DFT results

Hf1 Mg1 N2 (#166) (at 5 GPa) was studied in r²SCAN (remark: without LO-TO splitting), where its ω_max(Γ) equals 684 cm-1.
Within r²SCAN, Br1 Cl2 H1 Rb4 (#10) (-0.5% uniaxial strain along [100]) (remark: without LO-TO splitting) is found to have an ω_max(Γ) of 446 cm-1.
As2 Ge1 S1 Te3 (#160) (on the lattice of GeSb2STe3) was studied in rVV10 (remark: without LO-TO splitting), where its ω_max(Γ) equals 192 cm-1.
Within GGA-PBEsol, ordered In₀.₄Al₀.₆As₀.₆P₀.₄ (#160) is found to have a mean atomic volume of 23.8 Å3/atom.
hexagonal CdS (+1.5% biaxial strain in the (0001) plane) was studied in r²SCAN, where its a-axis lattice constant equals 4.230 angstrom, its lattice constant c equals 6.675 angstrom, its density ρ equals 4.639 g/cm³, its mean nearest-neighbour distance equals 2.562 angstrom, its shortest Cd–neighbor distance in the first coordination shell equals 2.562 angstrom and its maximum first-shell Cd–neighbour separation r_max equals 2.562 angstrom. Measurements on unstrained CdS (hexagonal, P63mc) find a density of 4.82 g/cm³ (298 K). Measurements on unstrained CdS (wurtzite, P63mc) find a = 4.16, c = 6.76 Å (300 K).
ordered Ba₀.₅Sr₀.₅Al₂O₄ (#162) was studied in MACE-MPA-0 (machine-learned potential), where its elastic stiffness c44 equals 40.93 GPa, its polycrystalline Poisson's ratio ν (Hill average) equals 0.283, its aggregate compressional wave velocity VP equals 6.358 km/s, its isotropic aggregate VS equals 3.499 km/s and its Debye characteristic temperature from elastic data equals 481.1 K.
Within PET-OMAD-S (machine-learned potential), C1 Hf1 Nb1 (#160) (on the lattice of TiNbC) (remark: without LO-TO splitting) is found to have an ω_max(Γ) of 685 cm-1.
Within HSE, Mo1 Ni3 (#166) (remark: doubtful: the cell isn't fully relaxed) is found to have a ΔEf of 0.17 eV per atom.
L12 FePd₃ (#221) (+4.5% biaxial strain in the (110) plane) was studied in WC, where its net magnetization equals 1.07 μB per atom. Experimentally, unstrained FePd3 (Pm-3m) has a net moment of 1.1 μB/atom (reduced to 0 K, by magnetic induction measurements).
Within r²SCAN, ordered PbGe₀.₅Si₀.₅ (#156) is found to have a density of states within about 0.2 eV of the Fermi energy of 0.377 states/eV per atom.
ordered NiIn₀.₂₅Al₀.₇₅ (#123) was studied in PET-OMat-S (machine-learned potential), where its bulk modulus K equals 143 GPa.
Within GGA-PBEsol, Pb3Sn3Se2Te4 (C2/m) is found to have a mean atomic volume of 30.6 Å3/atom.
F4 Pb1 Sr1 (#166) was studied in GGA-PBEsol, where its elastic stiffness c13 equals 57.90 GPa, its elastic stiffness c33 equals 111.1 GPa, its elastic stiffness c44 equals 30.56 GPa, its polycrystalline Poisson's ratio ν (Hill average) equals 0.331, its aggregate compressional wave velocity VP equals 4.276 km/s and its isotropic aggregate VS equals 2.148 km/s.
Ca1 Ge1 Pd1 Zn1 (#160) was studied in GGA-PBEsol, where its mean atomic volume equals 20.2 Å3/atom.
Within HSE12s, Al1 Cu1 Ir1 Zr1 (#216) is found to have a density of states within about 0.2 eV of the Fermi energy of 0.631 states/eV per atom, a Fermi-surface average of vF of 3.957 10⁵ m/s, an isotropic shear modulus μ (Hill approximation) of 40.11 GPa, a VRH Young's modulus of 111.9 GPa, an elastic stiffness c11 of 220.9 GPa and an elastic stiffness c12 of 156.2 GPa.
Within LDA, Cu1 Nb1 Rh2 (#123) is found to have a ΔEf of -0.39 eV per atom.
SnNi3Ge2 (P6/mmm) was studied in PET-OMat-S (machine-learned potential), where its lowest optical-branch frequency at the BZ center (negative for an imaginary mode) equals 103.1 cm-1.
β-cristobalite SiO₂ (#122) was studied in r²SCAN (remark: without LO-TO splitting), where its ω_max(Γ) equals 1138 cm-1. When SiO2 (P42/mnm) is measured, the highest zone-centre phonon is 966.2 cm⁻¹ (Raman).
Within AM05, Bi1 Cr1 O4 (#15) is found to have a density of states within about 0.4 eV of the Fermi energy of 0.375 states/eV per atom, a DOS spin polarization near EF of 76.06 % and a maximum local spin moment of 0.902 μ_B.
Within SG4, ScB4N5 (I-4m2) is found to have a density of states within about 0.2 eV of the Fermi energy of 0.218 states/eV per atom.
Ga2 O4 Sr1 (#227) was studied in r²SCAN, where its electron effective mass m* equals 0.30 m_0.
tetragonal Mn₃Ga (+1% uniaxial strain along [001]) was studied in PET-OMat-S (machine-learned potential), where its lowest optical-branch frequency at the BZ center (negative for an imaginary mode) equals 188.2 cm-1.
Ag1 Cu1 (#187) was studied in SevenNet-0 (machine-learned potential), where its ΔEf equals 0.13 eV per atom.
Au1 Co1 Te2 (#194) was studied in PET-MAD-S 1.6 (machine-learned potential), where its isotropic shear modulus μ (Hill approximation) equals 21.47 GPa, its VRH Young's modulus equals 58.70 GPa, its elastic stiffness c11 equals 91.23 GPa, its elastic stiffness c12 equals 38.19 GPa, its elastic stiffness c13 equals 55.86 GPa and its elastic stiffness c33 equals 262.6 GPa.
Within HSE, SnGe (P3m1) is found to have a density of states within about 0.2 eV of the Fermi energy of 0.073 states/eV per atom.
Within MACE-MPA-0 (machine-learned potential), Al1 Ge1 Pd5 (#123) is found to have a mean atomic volume of 15.6 Å3/atom.
Au4H4SeS3 (Cm) (-1.6% biaxial strain in the (100) plane) was studied in rVV10 (remark: without LO-TO splitting), where its ω_max(Γ) equals 2419 cm-1.
ordered GeS₀.₅Se₀.₂₅Te₀.₂₅ (#8) was studied in r²SCAN (remark: doubtful: it relaxed to a cell whose proportions differ from the given one's by over 8%), where its mean atomic volume equals 24.2 Å3/atom.
Al1 As2 B2 P1 (#44) was studied in LDA, where its harmonic mean of the directional hole effective masses equals 0.258 m_0.
Within LDA, ordered Zr₀.₅Ti₀.₅Si (#38) is found to have a density of states within about 0.4 eV of the Fermi energy of 0.394 states/eV per atom and an energy of mixing ΔE_mix (reference states: ZrSi and TiSi, both in space group Cmcm) of 44.32 meV atom⁻¹.
Within GGA-PBEsol, Cu1 Ir2 Ni1 (#119) (remark: without LO-TO splitting) is found to have an ω_max(Γ) of 245 cm-1.
Al2Cl2I3Br (P1) was studied in MACE-MPA-0+D3(BJ) (machine-learned potential), where its isotropic shear modulus μ (Hill approximation) equals 8.77 GPa, its VRH Young's modulus equals 22.03 GPa, its frequency of the highest optical mode at Γ in the computed cell equals 358.6 cm-1, its energy of mixing ΔE_mix (reference states: AlClBr₂ and AlClI₂, both in space group P1) equals 11.71 meV atom⁻¹ and its polycrystalline Poisson's ratio ν (Hill average) equals 0.256.